compound  space group  case  theory  cell volume per atom [Å3/atom]  lab value
rhombohedral Ag₂SnBr₆  #148  at 4 gigapascals  rVV10  25.6  -
monoclinic BaSrC₂O₆  #11  -  r²SCAN+rVV10  14.3  -
rhombohedral Pd₆Te₃Se  #146  -  TM  20.2  -
chalcopyrite MgSiN₂  -  -  PET-OMAD-S (machine-learned potential)  10.6  -
orthorhombic WTiRuNi  #47  -  DFT (PBEsol)  13.6  -
cubic YRhTe  #216  -  DFT-LDA  21.7  -
orthorhombic LaPdCu₄  #65  -  DFT (PBEsol)  15.5  -
HfTi4S10  C2/m  +0.8% biaxial strain in the (001) plane  r²SCAN+rVV10  20.2  -
BeCd2S3  I-4m2  -  r2SCAN meta-GGA  21.3  -
cubic ZrCu₄Ga  #216  -  SOGGA  13.4  -
FeNi3  I4/mmm  -  DFT (PBEsol)  10.6  FeNi3 (Pm-3m): volume 11.14 Å³/atom (diffraction)
L12 NbIr₃  -  +3% strain applied along the [110] axis  PET-MAD-S 1.6 (machine-learned potential)  15.1  unstrained NbIr3 (Pm-3m): volume 14.72 Å³/atom (diffraction)
tetragonal Al₃N₂As  #119  -  DFT-LDA  13.4  -
cubic K₂HfWO₆  #225  -  DFT (PBEsol)  12.9  -
orthorhombic TaNb₃Ru₆  #38  -  DFT (PBEsol)  15.3  -
orthorhombic NiSbO₂  #20  -  r2SCAN meta-GGA  13.6  -
monoclinic Al₂B₂PAs₃  #8  -  r2SCAN meta-GGA  17.5  -
SiGeS3Se  P1  -  PET-MAD-S 1.6+D3(BJ) (machine-learned potential)  26.5  -
rhombohedral Sc₃S₂  #166  -1.2% strain applied along the [0001] axis  r2SCAN meta-GGA  19.5  -
cubic TiMnRhGe  #216  -  DFT-LDA  12.7  -
Mg2Zn5Se7  R3m  -  DFT (PBEsol)  23.4  -
ScIn3Bi2O4  Amm2  -  HSE06 hybrid DFT  18.8  -
monoclinic Ti₇MnGe₄  #12  (001) biaxial strain, ε = +0.8%  DFT (PBEsol)  15.3  -
Ru2Rh  C2/c  -  DFT (PBEsol)  13.4  -